{"compound": "theta-CuAl2", "space_group": "I4/mcm", "method": "r2SCAN", "lattice constant a [Å]": 6.013, "lattice constant c [Å]": 4.765, "measured": "a = 6.06, c = 4.876 Å (powder XRD)"}
{"compound": "reedmergnerite (NaSi3BO8)", "method": "LDA", "lattice constant a [Å]": 6.766, "lattice constant b [Å]": 7.112, "lattice constant c [Å]": 7.379, "cell angle α [degrees]": 115.58, "cell angle β [degrees]": 100.50, "cell angle γ [degrees]": 107.28, "measured": "a = 7.839, b = 12.373, c = 6.807 Å (triclinic feldspar, B ordered in T1o, single crystal, 300 K, C-1 setting, single-crystal X-ray diffraction, on the paper's own axes)"}
{"compound": "orthorhombic CuMg2", "space_group": "Fddd", "method": "vdW-DF2", "lattice constant a [Å]": 5.338, "lattice constant b [Å]": 9.206, "lattice constant c [Å]": 18.495, "measured": "a = 9.07 Å (oF48, on the paper's own axes)"}
{"compound": "scheelite-type WSrO4", "method": "PBEsol", "lattice constant a [Å]": 5.404, "lattice constant c [Å]": 11.840, "measured": "a = 5.417, c = 11.956 Å (scheelite, powder, XRD Rietveld refinement)"}
{"compound": "orthorhombic ZnEuGeS4", "space_group": "Fddd", "method": "revPBE", "lattice constant a [Å]": 12.415, "lattice constant b [Å]": 20.808, "lattice constant c [Å]": 20.972, "measured": "a = 12.234, b = 20.398, c = 20.682 Å (296 K, diffraction, on the paper's own axes)"}
{"compound": "CrSi", "space_group": "P213", "method": "LAK", "lattice constant a [Å]": 4.670, "measured": "a = 4.629 Å (cubic B20, X-ray diffraction)"}
{"compound": "long-period superstructure ε-SnCu3", "method": "PBEsol", "lattice constant a [Å]": 5.442, "lattice constant b [Å]": 47.609, "lattice constant c [Å]": 4.268, "measured": "a = 5.519, b = 47.768, c = 4.332 Å (293 K, diffraction, on the paper's own axes)"}
{"compound": "tetragonal ThOTe", "space_group": "P4/nmm", "method": "RPBE", "remark": "it relaxed far from the starting structure", "lattice constant a [Å]": 4.053, "lattice constant c [Å]": 11.488, "measured": "a = 4.118, c = 7.549 Å (PbFCl type)"}
{"compound": "PbF2", "space_group": "Fm-3m", "method": "B3LYP", "lattice constant a [Å]": 6.003, "measured": "a = 5.954 Å (fluorite or antifluorite type)"}
{"compound": "CsCuS6", "space_group": "P-1", "method": "r2SCAN", "lattice constant a [Å]": 7.290, "lattice constant b [Å]": 10.855, "lattice constant c [Å]": 11.259, "cell angle α [degrees]": 74.38, "cell angle β [degrees]": 84.86, "cell angle γ [degrees]": 77.95}
{"compound": "wurtz-stannite GaCd2AgS4", "method": "r2SCAN+D3", "lattice constant a [Å]": 8.129, "lattice constant b [Å]": 6.887, "lattice constant c [Å]": 6.599, "measured": "a = 8.139, b = 6.939, c = 6.601 Å (293 K, diffraction, on the paper's own axes)"}
{"compound": "C15 Co2Sc", "method": "MS2", "lattice constant a [Å]": 6.857, "measured": "a = 6.89 Å (diffraction)"}
{"compound": "tetragonal Hf3Si2", "space_group": "P4/mbm", "method": "r2SCAN-L", "lattice constant a [Å]": 7.002, "lattice constant c [Å]": 3.670, "measured": "a = 6.982 Å (powder, Debye-Scherrer X-ray diffraction)"}
{"compound": "AuCu3-type Pt3Tm", "method": "r2SCAN", "lattice constant a [Å]": 4.058, "measured": "a = 4.042 Å (ordered Cu3Au type)"}
{"compound": "B1 MnO", "method": "PBE+U", "lattice constant a [Å]": 4.510, "measured": "a = 4.445 Å (rocksalt, 300 K, diffraction)"}
{"compound": "InHf2C MAX phase", "method": "MS2", "lattice constant a [Å]": 3.292, "lattice constant c [Å]": 14.706, "measured": "a = 3.31 Å (powder, X-ray diffraction)"}
{"compound": "cubic Al20V2La", "space_group": "Fd-3m", "method": "rVV10", "lattice constant a [Å]": 14.591, "measured": "a = 14.623 Å (293 K, diffraction)"}
{"compound": "rhombohedral AsI3", "space_group": "R-3", "method": "r2SCAN+D4", "lattice constant a [Å]": 7.238, "lattice constant c [Å]": 20.978, "measured": "a = 7.193, c = 21.372 Å"}
{"compound": "tetragonal Cr5B3", "space_group": "I4/mcm", "method": "vdW-DF-cx", "lattice constant a [Å]": 5.400, "lattice constant c [Å]": 9.879, "measured": "a = 5.46 Å (Cr5B3 type)"}
{"compound": "C15 Ir2Sc", "space_group": "Fd-3m", "method": "LAK", "lattice constant a [Å]": 7.408, "measured": "a = 7.348 Å (C15)"}
{"compound": "CsB3O5", "space_group": "P212121", "method": "MS2", "lattice constant a [Å]": 6.044, "lattice constant b [Å]": 8.463, "lattice constant c [Å]": 9.678, "measured": "a = 6.18, b = 8.48, c = 9.17 Å (diffraction, on the paper's own axes)"}
{"compound": "CdCl2-type CoCl2", "method": "r2SCAN+D4", "lattice constant a [Å]": 3.534, "lattice constant c [Å]": 17.321, "measured": "a = 3.544 Å (CdCl2 type)"}
{"compound": "Re2P", "space_group": "Pnma", "method": "MS2", "lattice constant a [Å]": 5.515, "lattice constant b [Å]": 2.925, "lattice constant c [Å]": 10.005, "measured": "a = 5.54, b = 2.939, c = 10.04 Å (diffraction, on the paper's own axes)"}
{"compound": "NdPO4", "space_group": "P21/c", "method": "optB86b-vdW", "lattice constant a [Å]": 6.416, "lattice constant b [Å]": 6.982, "lattice constant c [Å]": 8.156, "cell angle β [degrees]": 126.27, "measured": "b = 6.95 Å (diffraction, on the paper's own axes)"}
{"compound": "GdFe3(BO3)4", "space_group": "R32", "method": "LDA", "lattice constant a [Å]": 9.467, "lattice constant c [Å]": 7.424, "measured": "a = 9.52, c = 7.544 Å (297 K, diffraction)"}
{"compound": "ulexite (NaCaB5O6(OH)6·5H2O)", "method": "B3LYP", "lattice constant a [Å]": 6.736, "lattice constant b [Å]": 8.903, "lattice constant c [Å]": 13.004, "cell angle α [degrees]": 105.08, "cell angle β [degrees]": 90.28, "cell angle γ [degrees]": 109.59}
{"compound": "cubic BiPdGd", "space_group": "F-43m", "method": "LAK", "lattice constant a [Å]": 6.880, "measured": "a = 6.68 Å (single crystal, XRD on crystal facets)"}
{"compound": "orthorhombic CuCa2O3", "space_group": "Immm", "method": "RPBE", "lattice constant a [Å]": 3.343, "lattice constant b [Å]": 3.874, "lattice constant c [Å]": 12.313, "measured": "a = 3.259, b = 3.779, c = 12.239 Å (diffraction, on the paper's own axes)"}
{"compound": "monoclinic Li2MoO6Te", "space_group": "P21/c", "method": "rVV10", "lattice constant a [Å]": 5.409, "lattice constant b [Å]": 13.225, "lattice constant c [Å]": 8.480, "cell angle β [degrees]": 124.90}
{"compound": "rock-salt YbS", "method": "HSEsol", "lattice constant a [Å]": 5.633, "measured": "a = 5.695 Å (polycrystal, 300 K, X-ray diffraction)"}
{"compound": "orthorhombic RbSb", "space_group": "P212121", "method": "BLYP", "lattice constant a [Å]": 7.520, "lattice constant b [Å]": 7.763, "lattice constant c [Å]": 13.314, "measured": "a = 7.197, b = 7.315, c = 12.815 Å (diffraction, on the paper's own axes)"}
{"compound": "ε-TeI4", "method": "RPBE", "remark": "it relaxed far from the starting structure", "lattice constant a [Å]": 20.575, "lattice constant c [Å]": 13.271, "measured": "a = 16.12, c = 11.2 Å (tetragonal, X-ray diffraction)"}